Simulation summary

N12-SX gives MgTlAs (No. 129) (fixed MgTlSb cell) a computed band gap of 0.2 eV.
PBEsol predicts that chalcopyrite copper indium selenide (under uniaxial strain of +1.6% in the [110] direction) (remark: without LO-TO splitting) has a highest zone-center phonon frequency of 208 cm⁻¹. As measured, unstrained CuInSe2 (I-42d) has a highest zone-centre phonon of 212 cm⁻¹ (unpolarised far-infrared reflectivity).
r2SCAN gives Sr2ZnO3 (Immm) (remark: doubtful) a hole mass (harmonic mean over directions) of 1.039 m_e.
r2SCAN predicts that MgZnCd$_2$Te$_4$ (No. 38) has a computed band gap of 1.5 eV.
PBEsol predicts that MgPbSn4Se6 (P2/m) (+2.4% shear strain between [001] and [010]) has an energy relative to the unstrained cell of 1.994 meV/atom and a shear stress of 1.030 GPa.
TPSS gives CoIrAg (No. 107) (remark: doubtful: it includes the strain energy of another functional's geometry) a formation energy of 0.3 eV per atom.
PBEsol+DMFT predicts that ZnCo3Al2 (P4/mmm) has a largest lasting moment of a d shell in the paramagnet of 0.133 μB, a largest instantaneous moment of a d shell of 1.332 μB and a mass enhancement of the quasiparticles of 1.437.
PBEsol predicts that BaAuSn (No. 187) (remark: doubtful: it relaxed to a cell whose proportions differ from the given one's by over 8%) has a formation energy of -0.7 eV per atom.
vdW-DF-C09 predicts that TlCuS (P4/nmm) has a volume of 20 Å³ per atom.
PBEsol predicts that ZrNb$_2$ (No. 63) (remark: without LO-TO splitting) has a highest zone-center phonon frequency of 201 cm⁻¹.
HSE12s predicts that dimanganese boride (No. 140) (under an applied pressure of 8 GPa) has a lowest optical phonon at the zone centre (negative if imaginary) of -423.9 cm⁻¹.
LDA gives Y$_6$Al$_2$O (No. 225) (remark: doubtful: the average over energy may be far from the value at the Fermi level itself, and can even change the other way) a density of states within about 0.2 eV of the Fermi level of 0.817 states/eV per atom.
HSE06+D3(BJ) gives Cu2SnSiO6 (Pmm2) (remark: not the ground state) a computed band gap of 2.7 eV.
r2SCAN gives ε-tetramanganese nitride (under uniaxial strain of +1% in the [001] direction) a density of 6.121 g/cm³, a mean distance to the nearest neighbour of 2.155 Å, a shortest distance from Mn to its first shell of neighbours of 1.985 Å, a longest distance from Mn to its first shell of neighbours of 2.826 Å and a mean transverse strain of -0.346 %. In experiments on unstrained Mn4N (Pm-3m), the density is 6.789 g/cm³ (X-ray density).
PET-OMat-S (machine-learned potential) predicts that Ru4NiPdAl4 (Amm2) has a formation energy of -0.4 eV per atom.
PBEsol+DMFT predicts that theta-manganese mononitride (under uniaxial strain of +1.5% in the [110] direction) has a computed band gap of 0.0 eV.